Q: What does optB86b-vdW give for SnGa₂Ag₉ [P3̄m1] (remark: doubtful: it includes the strain energy of another functional's geometry)?
A: The E_form is 0.0 eV per atom.

Q: What does PET-OMAD-S (machine-learned potential) give for Sn₄Pd [Ccce]?
A: The E_form is -0.3 eV per atom.
Experimentally, it has a formation enthalpy of -135 kJ/mol.

Task: estimate the revTPSS result for GaIn₄PAs₄ [I4̄m2] (remark: doubtful: it includes the strain energy of another functional's geometry).
Answer: E_form -0.2 eV per atom

Q: What does PBE+D3 give for Zn₅S₃Se₂ [Cm] (remark: doubtful: it includes the strain energy of another functional's geometry)?
A: The E_form is -0.8 eV per atom.

Task: estimate the PET-OMat-S (machine-learned potential) result for ScAlN2 [P3m1].
Answer: E_form -1.5 eV per atom

Task: estimate the r2SCAN+rVV10 result for a sheet of MoSeTe [P6₃mc] (1L).
Answer: E_form -0.4 eV per atom

Q: What does PBEsol give for TiZrSi₂ [Pmn2₁]?
A: The E_form is -0.9 eV per atom.

Q: What does r2SCAN+rVV10 give for Si5C [I-4m2]?
A: The E_form is 0.2 eV per atom.